Formula & Space group & System & expt. & Functional & Remark & V/N [Å³/atom] \\
\hline
TiSiC$_2$ & P3m1, trigonal & - & - & PET-OMAD-S (machine-learned potential) & - & 12 \\
Pt & Fm-3m & - & volume 15.08 Å³/atom (diffraction) & RPBE & - & 16 \\
ordered Sn$_{0.5}$Ge$_{0.5}$O$_2$ & P2/c, monoclinic & +1% biaxial strain in the (001) plane & - & DFT-PBE & - & 11 \\
MgCr4O8 & F-43m & spins alternating (001) planes & - & DFT-PBE & - & 11 \\
ordered In$_{0.6}$Ga$_{0.4}$P$_{0.8}$As$_{0.2}$ & R3m, rhombohedral & - & - & MACE-MPA-0 (machine-learned potential) & - & 25 \\
BiGaPt$_2$Mn$_2$ & R3m, rhombohedral & spins alternating (10-10) planes & - & DFT-PBEsol & - & 19 \\
M'-TaYO$_4$ & P2/c, monoclinic & +1% uniaxial strain along [001] & unstrained TaYO4 (P2/c): volume 12.25 Å³/atom (diffraction) & PET-OMAD-S (machine-learned potential) & - & 12 \\
ordered Ta$_{0.5}$Nb$_{0.5}$As$_{0.5}$P$_{0.5}$ & Imm2, orthorhombic & -1.6% biaxial strain in the (100) plane & - & DFT-PBEsol & - & 16 \\
In$_2$CuTe$_4$ & I$\bar{4}$, tetragonal & - & - & DFT-PBEsol & - & 31 \\
Pb$_3$SeO$_6$ & Cmcm, orthorhombic & at 6 GPa & - & rVV10 & - & 17 \\
CuPt-ordered Ga$_{0.5}$Al$_{0.5}$As & R3m, rhombohedral & +0.75% uniaxial strain along [0001] & - & GFN1-xTB (tight binding) & - & 23 \\
half-Heusler PtHoSb & - & - & - & DFT (r2SCAN) & - & 24 \\
ZrSc$_2$SrO$_6$ & Pmc2$_1$, orthorhombic & - & - & MACE-MPA-0 (machine-learned potential) & - & 13 \\
ordered Sc$_{0.5}$In$_{0.5}$N & P4/mmm, tetragonal & - & - & DFT-PBEsol & - & 12 \\
AlFeLa$_2$O$_6$ & P4/mmm, tetragonal & - & - & MACE-MPA-0 (machine-learned potential) & - & 12 \\
TiWS$_3$Se & P3m1, trigonal & - & - & GFN1-xTB (tight binding) & doubtful: it relaxed to a cell whose proportions differ from the given one's by over 8% & 17 \\